| compound | symmetry | case | functional | remark | result | experimental value |
|---|---|---|---|---|---|---|
| Cd2AsCl | P3m1 | +1.2% biaxial strain in the (0001) plane | B3PW91 | doubtful: the run may have ended in a false, metastable or unconverged electronic or spin state | calculated smallest direct gap 0.536 eV | - |
| Al3 Cu4 Ga1 O8 | P3̄m1 | - | PBEsol | - | electron effective mass 0.71 m_e | - |
| Mo3 Re1 S4 Se4 | P3m1 | external pressure of 4 GPa | PBE+D3(BJ) | - | volume 17.2 Å³/atom | - |
| ordered W₀.₅Mo₀.₅S₂ | P6̄m2 | +3.6% [0001] uniaxial strain | optB88-vdW | - | energy relative to the unstrained cell 3.091 meV/atom; uniaxial stress, positive in tension 1.324 GPa | - |
| Al1 Ga2 P3 | Cc | - | PET-OMAD-S (machine-learned potential) | - | lowest optical phonon at the zone centre (negative if imaginary) 77.16 cm⁻¹ | - |
| Cd1 Mg4 O6 Zn1 | P2/m | - | HSE06@PBE | - | calculated band gap 4.08 eV | - |
| Mo2 S1 Se2 Te1 | P3m1 | under biaxial strain of +1.5% in the (0001) plane, other dimensions fixed | LDA | without LO-TO splitting | highest zone-center phonon 417 cm-1 | - |
| Hf1 O4 V1 | Pc | - | PBE | - | density of states within about 0.4 eV of the Fermi level 0.294 states/eV per atom; spin polarisation near the Fermi level 99.25 %; largest spin moment on one atom 1.137 μB | - |
| TiTa4Ni3 | I4/mcm | - | PBE | - | calculated gap between filled and empty bands at the mesh's k-points, which can be wider than the band gap (0 if under 0.1 eV) 0.00 eV | - |
| Sr2In3As3 | P4mm | - | PBEsol | doubtful | density of states within about 0.2 eV of the Fermi level 0.272 states/eV per atom | - |
| C5 Ta3 W2 | I4/mmm | -0.8% isotropic strain within the (001) plane | PBE | - | density of states within about 0.2 eV of the Fermi level 0.332 states/eV per atom; energy relative to the unstrained cell 3.813 meV/atom; mean in-plane stress, positive in tension -7.082 GPa | - |
| Mg1 Pb1 S1 Se1 | P3m1 | - | LDA | - | calculated band gap 0.89 eV | - |
| 4H-Ge | - | - | CHGNet 0.3.0 (machine-learned potential) | - | lowest optical phonon at the zone centre (negative if imaginary) 21.22 cm⁻¹ | - |
| S7 Se1 Sn2 Ti2 | P3m1 | - | LDA | doubtful: it includes the strain energy of another functional's geometry | formation energy -0.92 eV/atom | - |
| Cd6Te5Se | P31m | +0.8% biaxial strain in the (0001) plane | PBE | - | strain normal to the (0001) plane -0.597 % | - |
| ordered Ge₀.₂₅Si₀.₇₅ | Imm2 | +0.5% isotropic strain within the (010) plane | GFN1-xTB (tight binding) | - | volume 22.7 Å³/atom | - |
| L12 Ni3Fe | Pm-3m | - | SCAN | - | calculated band gap 0.00 eV | - |
| Al4 Ni1 | I4/mmm | - | MS2 | - | density of states within about 0.2 eV of the Fermi level 0.343 states/eV per atom | - |
| ordered Sn₀.₁₂₅Si₀.₈₇₅ | P3m1 | fixed GeSi₇ cell | GFN1-xTB (tight binding) | without LO-TO splitting | highest zone-center phonon 491 cm-1 | - |
| TaWRe2P4 | Amm2 | - | r2SCAN | - | density of states within about 0.2 eV of the Fermi level 0.429 states/eV per atom | - |
| Fe4 Nb1 Ti1 | P3m1 | - | PBE | - | formation energy -0.21 eV/atom | - |
| hcp Ag | P6₃/mmc | -2.4% isotropic strain within the (0001) plane | EAM (force field) | without LO-TO splitting | highest zone-center phonon 170 cm-1 | - |
| GaBNP | R3m | on the lattice of AlBNP | PBE+D3(BJ) | - | lowest optical phonon at the zone centre (negative if imaginary) 171.2 cm⁻¹ | - |
| N1 Ta1 | P6₃/mmc | - | PBEsol | - | volume 10.6 Å³/atom | N1 Ta1 (P6/mmm): volume 11.28 Å³/atom (diffraction) |
| ordered Mg₀.₅Zn₀.₅O | Pmn2₁ | - | PBEsol+U | - | shear modulus (Hill average) 46.25 GPa; Young's modulus (Hill average) 124.5 GPa | - |
| Al2 C1 O1 | R3m | - | BLYP | - | calculated band gap 0.00 eV | - |
| Ge3 Pb1 | P3m1 | - | r2SCAN | - | density of states within about 0.2 eV of the Fermi level 0.137 states/eV per atom | - |
| Al1 Mn4 O7 Sr1 | Cmc2₁ | - | r2SCAN | - | largest spin moment on one atom 4.460 μB | - |
| Sr2IrVO6 | I4/m | - | optB88-vdW | doubtful: the gap is so narrow that the bands may be inverted | electron effective mass 0.53 m_e | - |
| InGaSeTe | R3m | +1.5% biaxial strain in the (0001) plane | PET-OMAD-S+D3(BJ) (machine-learned potential) | - | energy relative to the unstrained cell 3.479 meV/atom; mean in-plane stress, positive in tension 1.256 GPa | - |
| Al1 Ga1 In2 O6 | P6̄m2 | - | PBEsol | doubtful | hole mass (harmonic mean over directions) 1.810 m_e | - |
| B1 YSe | - | +1.2% isotropic strain within the (001) plane | LDA | - | density of states within about 0.2 eV of the Fermi level 0.486 states/eV per atom; mean Fermi velocity 8.498 10⁵ m/s; energy relative to the unstrained cell 4.676 meV/atom; mean in-plane stress, positive in tension 2.805 GPa | - |